Computed values

r2SCAN gives ZnCdCu$_{4}$O$_{8}$ in P2/c, monoclinic a volume of 10.1 A^3/atom.
r2SCAN predicts that Nb$_{2}$Ta$_{4}$C$_{5}$ in C2/m, monoclinic has a volume of 12.0 A^3/atom.
r2SCAN predicts that Au$_{2}$Pd$_{5}$O$_{8}$ in P$\bar{1}$, triclinic has a volume of 13.2 A^3/atom.
rev-vdW-DF2 predicts that LiMg2SbP in Cmcm has a volume of 22.7 A^3/atom.
Experiment gives SbPS4 (P-1) a volume of 25.58 Å³/atom (293 K, diffraction). r²SCAN+rVV10 gives antimony thiophosphate (SbPS$_{4}$) in C2, monoclinic a volume of 24.1 A^3/atom.
When Al2BaGe2 (I4/mmm) is measured, the volume is 23.56 Å³/atom (diffraction). r2SCAN gives Al$_{2}$BaGe$_{2}$ in I4/mmm, tetragonal a volume of 23.8 A^3/atom.
r2SCAN gives Zn$_{3}$Li$_{5}$NaSe$_{3}$S$_{3}$ in P31m, trigonal a volume of 18.6 A^3/atom.
r2SCAN gives Ta$_{2}$Sn$_{3}$TiAl$_{2}$O$_{16}$ in P2, monoclinic a volume of 10.8 A^3/atom.
r²SCAN+rVV10 gives In$_{2}$PtBa$_{2}$As$_{3}$ in P$\bar{6}$m2, hexagonal a volume of 28.3 A^3/atom.
r2SCAN gives Ru$_{2}$PaY$_{2}$ in Fdd2, orthorhombic a volume of 22.9 A^3/atom.
r2SCAN predicts that Ti4C3O in R-3m has a volume of 10.1 A^3/atom.
r2SCAN gives FeV$_{6}$Si in Pm$\bar{3}$, cubic a volume of 12.6 A^3/atom.
r2SCAN gives Hf5Zr3Ti in P-62m a volume of 21.9 A^3/atom.
r2SCAN gives Sn$_{5}$O$_{8}$ in P4$_{2}$/m, tetragonal a volume of 14.4 A^3/atom.
r2SCAN gives Rb$_{2}$Si$_{4}$O$_{9}$ in P$\bar{1}$, triclinic a volume of 17.2 A^3/atom.
HSE06 gives ZnMnS2 in I-42d a volume of 21.1 A^3/atom.
r2SCAN gives AuLiSb in F$\bar{4}$3m, cubic a volume of 21.6 A^3/atom.
r²SCAN+rVV10 gives Li2BiSbSeS3 in R3m a volume of 21.3 A^3/atom.
r²SCAN+rVV10 predicts that Ge2SbAsSe2 in P3m1 has a volume of 24.3 A^3/atom.
OFR2 predicts that CoVAs in F$\bar{4}$3m, cubic has a volume of 13.7 A^3/atom.
r2SCAN predicts that AlRb$_{5}$O$_{4}$ in Pnma, orthorhombic has a volume of 22.0 A^3/atom.
PBEsol gives HgBi$_{3}$Ba$_{4}$O$_{12}$ in R$\bar{3}$c, rhombohedral a volume of 15.9 A^3/atom.
r2SCAN gives NiGeTe in Pbca, orthorhombic a volume of 18.8 A^3/atom.
Measurements on PbRb2O3 (Cmc21) find a volume of 20.34 Å³/atom (diffraction). r2SCAN predicts that PbRb$_{2}$O$_{3}$ in Cmc2$_{1}$, orthorhombic has a volume of 20.5 A^3/atom.
r²SCAN+U predicts that Cu$_{7}$CaO$_{8}$ in P4$_{2}$/m, tetragonal has a volume of 10.4 A^3/atom.
PBEsol gives Re$_{2}$Ba$_{2}$O$_{9}$ in P2$_{1}$2$_{1}$2$_{1}$, orthorhombic a volume of 14.3 A^3/atom.
r2SCAN gives platinum dibromide (PtBr$_{2}$) in Pnnm, orthorhombic a volume of 31.8 A^3/atom.
r2SCAN gives ZnGaRhO4 in Imma a volume of 10.7 A^3/atom.
r2SCAN gives Pb$_{2}$Cu in P4$_{2}$/mnm, tetragonal a volume of 26.7 A^3/atom.
r2SCAN predicts that Be$_{10}$Mn$_{4}$LuSiAs$_{9}$ in Cm, monoclinic has a volume of 15.8 A^3/atom.
r2SCAN predicts that B$_{2}$CN in Pmma, orthorhombic has a volume of 6.3 A^3/atom.
Experimentally, AlAsO4 (P3121) has a volume of 13.61 Å³/atom (173 K, diffraction). r2SCAN gives aluminium arsenate (AlAsO$_{4}$) in Cmmm, orthorhombic a volume of 8.9 A^3/atom.